Calculated properties

Crystal & Space group & System & Functional & Remark & Result & experiment \\
\hline
Ga5P2As2Sb & C2 & (100) surface, 13.4 Å film & PBEsol & - & electron affinity 3.86 eV & - \\
CsTlZn$_{2}$Sb$_{2}$ & P-3m1, no. 164 & (11-20)-oriented surface, 6.8 Å thick & LDA & - & electron affinity 3.29 eV & - \\
LaTa$_{2}$Ru$_{3}$ & P4/mmm, no. 123 & (110)-oriented surface, 4.4 Å thick & PET-OMAD-S (machine-learned potential) & - & surface energy 1.84 J/m2 & - \\
Ta$_{4}$VB$_{6}$ & P2/m, no. 10 & - & PBEsol & - & volume 10.2 Å³/atom & - \\
ZrCuSi & Pnma & (001) surface, 3.6 Å film & r2SCAN+SOC & - & density of states within about 0.2 eV of the Fermi level 0.708 states/eV per atom & - \\
NaPt$_{3}$O$_{4}$ & Pm-3n, no. 223 & - & HISS & - & density of states within about 0.4 eV of the Fermi level 0.102 states/eV per atom & - \\
CaLa$_{2}$Ag$_{5}$Au & Amm2, no. 38 & - & r2SCAN+D4+SOC & doubtful: it includes the strain energy of another functional's geometry & energy of mixing from CaLa2Ag6 and CaLa2Au6 in the P6/mmm structure -17.28 meV/atom & - \\
Ba$_{2}$ZnIn & Fm-3m, no. 225 & (110)-oriented surface, 14.5 Å thick & r²SCAN & - & mean distance to the nearest neighbour 3.475 Å; distance between the film's outermost nuclei 11.93 Å; shortest distance between two atoms 3.371 Å & - \\
La$_{3}$RhAl$_{3}$Sn$_{2}$ & P-62m, no. 189 & - & SevenNet-0 (machine-learned potential) & - & volume 24.7 Å³/atom & - \\
BaSrMgIn & F-43m, no. 216 & (110)-oriented surface, 11.7 Å thick & HSE06 & - & work function 2.29 eV & - \\
Nb$_{3}$Ru$_{4}$Cu & I4/mmm, no. 139 & (100)-oriented surface, 4.4 Å thick & HISS & - & work function 4.56 eV & - \\
Hg2SeTe & P3m1 & - & r²SCAN & - & volume 32.7 Å³/atom & - \\
BiSb3Te6 & P21/m & (010) surface, 4.3 Å film & HISS & - & computed band gap 1.72 eV & bulk BiSb3Te6 (alloy, R-3m): band gap = 0.17 eV (FTIR absorption edge) \\
Ti$_{2}$InS & R-3m, no. 166 & Br incorporated on the S sublattice, dopant: Br, 14.3% & PBEsol+DMFT & - & largest lasting moment of a d shell in the paramagnet 0.287 μB; largest instantaneous moment of a d shell 1.713 μB & - \\
CsBeBr$_{3}$ & R3m, no. 160 & Se incorporated on the Br sublattice, sublattice concentration 1/27 & PBEsol & - & net spin moment of the cell 1 μB; largest spin moment on one atom 0.375 μB & - \\
Pt$_{2}$Ni$_{3}$ & Pm, no. 6 & - & r²SCAN & - & volume 12.8 Å³/atom & - \\